DFT results

Ag3VTe4 (P-43m); HSE06 (remark: doubtful: it includes the strain energy of another functional's geometry); E_f -0.26 eV/atom
GaBNAs (No. 187), at a pressure of 1.5 GPa; r2SCAN+D3(BJ) (remark: doubtful: the gap is so narrow that the bands may be crossed or inverted); calculated smallest direct gap 0.371 eV
ZrCuNi₃Ga (No. 160); r2SCAN; E_f -0.36 eV/atom
PbGeP2 (I-42d), on the lattice of CdGeP2; SevenNet-l3i5 (machine-learned potential) (remark: without LO-TO splitting); highest Γ-point phonon frequency 400 1/cm
Y3Ru2Ni (P4/mmm); optB88-vdW (remark: doubtful); DOS near E_F (about ±0.2 eV) 0.439 states/eV per atom
Zr3S2 (I4/mmm); r2SCAN+rVV10; DOS near E_F (about ±0.4 eV) 0.471 states/eV per atom
Zn2LaS3 (P-3m1); PBEsol; elastic constant C33 157.4 GPa; elastic constant C44 38.01 GPa; Poisson's ratio ν_H in the Hill approximation 0.317; isotropic aggregate V_P 4.866 km s⁻¹; transverse acoustic velocity v_T in polycrystalline form 2.518 km s⁻¹; Debye temperature from elastic constants 316.4 K
tetragonal WO3 (P4/ncc), +3% uniaxial strain along [110]; r2SCAN; average volume per atom 14.1 Å^3/atom; vs experimental value: unstrained WO3 (P4/ncc): volume 13.74 Å³/atom (diffraction)
Sc₂RuNi (No. 123), at a pressure of 10 GPa; HSE06; DOS near E_F (about ±0.2 eV) 0.287 states/eV per atom
CuAu₂NiIn (No. 156); LDA; average volume per atom 16.6 Å^3/atom
IrPTe (No. 29), in the unit cell of IrAsTe; r2SCAN0; calculated smallest direct gap 2.855 eV
Ga₂Al₂P₃As (No. 160); mBEEF; average volume per atom 21.0 Å^3/atom
AuSn2In (I-4m2), on the lattice of AuAg2In; HSE06 (remark: doubtful); ⟨v_F⟩ 14.38 10⁵ m/s
ZrTiFe₄ (No. 216); PBEsol (remark: doubtful); E_f -0.32 eV/atom
Cu3Au-type HfIr₃; r2SCAN; DOS near E_F (about ±0.4 eV) 0.704 states/eV per atom; highest Gamma-point phonon wavenumber of the calculated cell 203.1 1/cm
AgHfVO₅ (No. 15); MACE-MPA-0+D3(BJ) (machine-learned potential) (remark: doubtful: it relaxed to a cell whose proportions differ from the given one's by over 8%; without LO-TO splitting); highest Γ-point phonon frequency 880 1/cm